DFT results

| formula | symmetry | case | theory | remark | calculated band gap [eV] | measured |
|---|---|---|---|---|---|---|
| MoS4W | No. 51 | atomically thin sheet, 1-layer-thick film | HSE06@PBE | - | 2.4 | MoS4W (alloy, P63/mmc): optical gap 1.87 eV (1 layer, reflectance contrast at room temperature) |
| AlIn2P2Sb | No. 44 | - | DFT (PBE) | - | 0.2 | - |
| Ni2GeSi | P21 | (100) surface, 9.3 Å film | DFT (PBEsol) | - | 0.0 | - |
| In3Al2GaS6 | - | sheet | hybrid DFT (HSE06) | - | 2.9 | - |
| As4Br3ClS2Se2 | No. 6 | - | HSE06@PBE | - | 1.9 | - |
| In2GeSiO7 | Cm | - | DFT (r2SCAN) | - | 3.2 | - |
| 3R-S2W | No. 160 | atomically thin sheet, 3 ML | DFT (r2SCAN) | - | 1.3 | S2W (R3m): optical gap 2.02 eV (film, 1 layer, photoluminescence band centre) |
| Mg2Zn4S3Te3 | Cm | - | HSE06@PBE | - | 1.5 | - |
| C2GeRe4SiY2 | No. 38 | - | revPBE | - | 0.0 | - |
| wurtzite SeZn | - | (11-20) surface, thickness t = 8.1 Å | HSE06@PBE | - | 3.0 | bulk SeZn (wurtzite, P63mc): band gap 2.8 eV (300 K, direct) |
| antifluorite Mg2Si | - | - | PBE0 | - | 1.3 | band gap 0.77 eV (antifluorite, 0 K) |
| AlB2N3 | Cm | - | HSE06@PBE | - | 4.1 | - |
| AgAuI2 | No. 160 | (11-20) surface, thickness t = 6.8 Å | PBE0@PBE | doubtful: the cells may differ in a second way, such as a distortion that only some of them made, so their differences needn't come from the stated change | 3.2 | - |
| CoCu | No. 10 | - | DFT (PBE) | - | 0.0 | - |
| PdPtS2Se2 | No. 14 | (001) surface, thickness t = 8.4 Å | DFT-LDA | doubtful: the gap is so narrow that the bands may be crossed or inverted | 0.1 | - |
| Co2FeNi | No. 123 | (110) surface, thickness t = 6.9 Å | WC | - | 0.0 | - |
| MgO | Fm-3m | (001) surface, 12.6 Å film | vdW-DF-cx | - | 3.9 | bulk MgO (magnesia, Fm-3m): band gap 7.8 eV |
| C40 CrSi2 | - | (0001) surface, thickness t = 10.5 Å | hybrid DFT (HSE06) | - | 0.5 | bulk CrSi2 (P6222): band gap 0.34 eV (300 K, bulk sample) |
| HgS3Sb | - | atomically thin sheet | PW91 | - | 1.2 | - |
| AlAs3Sc2 | No. 71 | - | DFT (PBE) | - | 0.0 | - |
| skippenite (Bi2Se2Te) | No. 166 | atomically thin sheet, 2 ML | LDA (VWN) | - | 0.7 | bulk Bi2Se2Te (alloy, R-3m): band gap 0.25 eV (ARPES at 10-80 K) |
| Mg2GeSiN4 | Pc | - | PBE0@PBE | - | 5.3 | - |
| HfSnS4 | P2/m | sheet, 1 layer | rev-vdW-DF2 | - | 0.3 | - |
| MoSe4W | No. 12 | atomically thin sheet, 1-layer-thick film | HSEsol | - | 2.0 | Mo0.5W0.5Se2 (monolayer, P63/mmc): optical gap 1.65 eV (monolayer, 12 K, photoluminescence) |